Computed values

| Formula | Symmetry | System | expt. | Functional | Remark | Volume [Å³/atom] |
|---|---|---|---|---|---|---|
| L12 NbCo3 | Pm-3m | - | - | DFT-PBEsol | - | 12 |
| Ta2Se | P4/nmm | +2% biaxial strain in the (001) plane | unstrained Ta2Se (P4/nmm): volume = 18.67 Å³/atom (diffraction) | vdW-DF | - | 21 |
| diamond cubic Sn | - | -0.5% (110) biaxial strain | unstrained Sn (Fd-3m): volume = 34.19 Å³/atom (diffraction) | DFT-PBEsol | - | 35 |
| orthorhombic ordered CdS0.5Se0.5 | Pmn21 | - | - | DFT-r2SCAN | - | 27 |
| rhombohedral RbLuO2 | R-3m | - | volume = 15.98 Å³/atom (diffraction) | DFT-HSE06 | - | 19 |
| trigonal V2TaS5Se | P3m1 | - | - | HSE06+D3(BJ) | doubtful | 17 |
| trigonal K2H2IBr3 | P3m1 | - | - | DFT-PBEsol | - | 38 |
| monoclinic AlIn2Sc2N5 | C2/m | - | - | DFT-r2SCAN | - | 11 |
| PbZnSSe | P3m1 | - | - | DFT-r2SCAN | - | 26 |
| orthorhombic FeSr2BaO5 | Immm | - | - | PET-OMat-S (machine-learned potential) | - | 15 |
| Sr2Cu2Ag | Immm | - | - | DFT-r2SCAN | - | 24 |
| CoAl4 | I4/mmm | - | - | EAM (force field) | - | 15 |
| tetragonal CdZnPt8Co2 | I4/mmm | pressurized to 15 GPa | - | DFT-HSE06 | - | 14 |
| cubic MgCaRb2F6 | Fm-3m | pressurized to 1.5 GPa | - | DFT-PBEsol | - | 15 |
| Sr2LaNbO6 | C2/m | - | - | DFT-PBEsol | - | 15 |
| hexagonal PbSn2Si | P-6m2 | [0001] axis strained uniaxially by -3% | - | DFT-HSE06 | - | 32 |